DFT results

MgAg2Zn in P4/mmm / LDA / enthalpy of formation: -0.17 eV atom⁻¹
hexagonal AlC$_2$SeTi$_4$ in P$\bar{6}$m2 / PBEsol / atomic volume: 13.4 Å3/atom
tetragonal Ba$_2$N$_4$Sc in I4/mmm / SevenNet-l3i5 (machine-learned potential) / enthalpy of formation: -0.11 eV atom⁻¹
Ni2CoAuSe8 in C2/m / optPBE-vdW (remark: doubtful: it includes the strain energy of another functional's geometry) / enthalpy of formation: -0.18 eV atom⁻¹
tetragonal B$_2$Mg$_2$Pt$_5$V in P4/mbm / PBE / largest on-site spin moment: 0.000 μ_B
CrIr3 in Pm-3m, +1.5% uniaxial strain along [111] / HSE06 (remark: doubtful) / electronic DOS in a window of about ±0.2 eV centered on the Fermi energy: 0.510 states/eV per atom / spin polarization near the Fermi level: 37.79 % / largest on-site spin moment: 3.018 μ_B
tetragonal CsNa$_2$Se$_4$Ta in I$\bar{4}$2m / DD-PBE0 / calculated direct band gap: 3.465 eV
orthorhombic Cu$_2$S$_3$SiTeZn in Amm2, Cm ordering, 42% unlike pairs / PET-OMat-S (machine-learned potential) / Voigt–Reuss–Hill shear modulus: 30.15 GPa / Hill-averaged Young's modulus: 78.80 GPa / ω$_{max}$(Γ) of the simulation cell: 463.6 cm^-1 / E$_{rel}$ (reference: Cm ordering, 50% unlike pairs): 9.397 meV per atom / Poisson's ratio (Voigt–Reuss–Hill average): 0.307 / speed of sound (longitudinal, polycrystalline): 4.879 km/s
In2SnS in I-42d / GAM / atomic volume: 34.6 Å3/atom
tetragonal AsBiCa$_2$OSr$_2$ in I4mm / SevenNet-0+D3(BJ) (machine-learned potential) / atomic volume: 26.4 Å3/atom
tetragonal C$_2$NiW$_2$ in P4/mbm / PBE / atomic volume: 10.3 Å3/atom
rhombohedral AlLaO$_6$ScY in R3, [11$\bar{2}$0] axis strained uniaxially by -0.5% / r²SCAN+rVV10 / E$_{strain}$: 0.261 meV per atom / longitudinal stress in uniaxial tension (+) or compression (−): -1.162 GPa
tetragonal As$_2$CeNi in P4/nmm / PBEsol / enthalpy of formation: -0.91 eV atom⁻¹
monoclinic Cs$_2$LaO$_4$Y in P2/m / PBEsol / hole conductivity effective mass (directional harmonic mean): 1.023 m0 / median photon energy of the optical transitions: 8.488 eV
tetragonal O$_5$Ti$_4$ in I4/m, [001] axis strained uniaxially by +3% / GFN1-xTB (tight binding) / calculated band gap: 0.00 eV
tetragonal GeO$_4$U in I4$_1$/amd / HSE06 / largest on-site spin moment: 1.699 μ_B
rhombohedral Ag$_4$In$_2$Sn in R$\bar{3}$m / r²SCAN / electronic DOS in a window of about ±0.2 eV centered on the Fermi energy: 0.324 states/eV per atom
PtCu3 in Pmm2, -3% uniaxial strain along [010], other dimensions held / TASK / electronic DOS in a window of about ±0.2 eV centered on the Fermi energy: 0.286 states/eV per atom / mean Fermi speed: 7.205 10⁵ m/s
hexagonal Ag$_3$Gd$_3$GeSi$_2$ in P$\bar{6}$2m / PBEsol / calculated band gap: 0.00 eV
tetragonal Ag$_2$MnO$_2$Se$_2$Sr$_2$ in I4/mmm / SOGGA11 / net spin moment: 0.51 μ_B/atom
trigonal CoIrRu$_4$ in P3m1 / PBEsol / electronic DOS in a window of about ±0.2 eV centered on the Fermi energy: 0.884 states/eV per atom / spin polarization near the Fermi level: -3.78 % / largest on-site spin moment: 1.246 μ_B
2H-vanadium disulfide, under +3.6% shear between [1$\bar{1}$00] and [0001] / rev-vdW-DF2 / avg. NN distance r$_{NN}$: 2.347 Å / shortest S–X distance (X in the first shell): 2.346 Å / longest S–neighbour distance in the first coordination sphere: 2.354 Å
hexagonal CCrTaZr in P$\bar{6}$m2 / PBEsol / atomic volume: 14.1 Å3/atom
WZ indium phosphide / PBEsol / atomic volume: 25.4 Å3/atom; vs experiment: InP (F-43m): volume = 25.27 Å³/atom (diffraction)